Simulation summary

| Formula | Space group | Case | Theory | Volume [Å³/atom] | experiment |
|---|---|---|---|---|---|
| Sn2GeSi | R3m | -3% uniaxial strain along [0001] | GFN1-xTB (tight binding) | 27.4 | - |
| cubic perovskite LaAlO3 | - | - | PBEsol | 10.8 | volume 11.11 Å³/atom (diffraction) |
| ordered In0.5Ga0.5P0.5As0.5 | No. 25 | - | LDA | 23.4 | - |
| ZnSO4 | No. 216 | - | PBEsol | 19.7 | ZnSO4 (Pnma): volume 11.55 Å³/atom (diffraction) |
| SrTiO3 | No. 38 | - | PBE | 12.4 | SrTiO3 (Pm-3m): volume 11.85 Å³/atom (diffraction) |
| IrCoSi4 | No. 166 | at 1.5 gigapascals | PBEsol | 13.7 | - |
| KLiTa2O6 | R3 | -0.75% biaxial strain in the (0001) plane | PBEsol | 12.2 | - |
| ordered Hf0.5Zr0.5AsP | No. 6 | - | PET-MAD-S 1.6 (machine-learned potential) | 17.9 | - |
| B2 CaCd | No. 221 | - | LDA | 25.8 | - |
| Cd2ZnF6 | No. 164 | - | rSCAN | 12.2 | - |
| AlGa2N3 | No. 156 | - | LDA | 10.8 | - |
| Sr2ZrNbO6 | No. 123 | - | LDA | 13.2 | - |
| ordered W0.25Mo0.75 | No. 10 | +4.5% uniaxial deformation along [100] | PBE | 16.2 | - |
| SnS2 | No. 227 | +0.8% uniaxial deformation along [111] | PBEsol | 23.3 | - |
| Hf6BiSb | P-6m2 | - | SevenNet-l3i5 (machine-learned potential) | 22.2 | - |
| CuAsO2 | No. 99 | - | PBEsol | 11.8 | - |
| B20 CoSi | P213 | - | WC | 10.7 | - |
| BN | No. 187 | - | optB88-vdW | 8.8 | BN (F-43m): volume 5.91 Å³/atom (diffraction) |
| ScBN2 | No. 123 | - | PBEsol | 9.1 | - |
| GdYbAl2O6 | No. 164 | at 10 gigapascals | PBEsol | 11.1 | - |
| CoPt2Ni9 | No. 123 | - | PBE | 11.8 | - |
| Ba2PbTiO6 | No. 99 | - | MACE-MPA-0 (machine-learned potential) | 15.0 | - |
| Nb | Im-3m | +1% biaxial strain in the (001) plane | MEAM (force field) | 18.2 | unstrained Nb (Im-3m): volume 18.07 Å³/atom (diffraction) |
| LiCuBr2 | P-4m2 | - | PET-MAD-S 1.6+D3(BJ) (machine-learned potential) | 22.3 | - |